First-principles data

zirconium tungsten nitride ZrWN2 in #123, at 4.5 GPa / DFT-PBEsol / volume per atom 10.6 Å³/atom
ThAu2Al2 in P4/nmm, -0.75% biaxial strain in the (110) plane / DFT-PBEsol / volume per atom 19.6 Å³/atom
ordered Sn0.25Ge0.25Si0.5O2 in #10 / rigid-ion Morse (force field) / volume per atom 9.5 Å³/atom
cesium silver scandium chloride Cs2AgScCl6 in #225 / SevenNet-0 (machine-learned potential) / volume per atom 29.9 Å³/atom
titanium nitride (TiN), -2% biaxial strain in the (110) plane / GFN1-xTB (tight binding) / volume per atom 9.0 Å³/atom [experiment: unstrained TiN (Fm-3m): volume = 9.49 Å³/atom (diffraction)]
HfNi6Ge3Si3 in P-6m2, -0.75% biaxial strain in the (0001) plane / PET-MAD-S 1.6 (machine-learned potential) / volume per atom 12.4 Å³/atom
lithium scandium niobium nitride Li4ScNbN4 in #10 / PET-MAD-S 1.6 (machine-learned potential) / volume per atom 9.5 Å³/atom
manganese tin nitride Mn3SnN in #166 / DFT-PBE / volume per atom 12.6 Å³/atom
B2 cobalt aluminide in #221 / PET-MAD-S 1.6 (machine-learned potential) / volume per atom 11.2 Å³/atom
sodium copper iodide Na3CuI4 in #166, at 2 GPa / MACE-MPA-0 (machine-learned potential) / volume per atom 29.0 Å³/atom
wurtzite magnesium sulfide / DFT-PBEsol / volume per atom 22.5 Å³/atom [experiment: MgS (Fm-3m): volume = 17.61 Å³/atom (diffraction)]
GdHgCd intermetallic in #194 / DFT-PBE / volume per atom 25.1 Å³/atom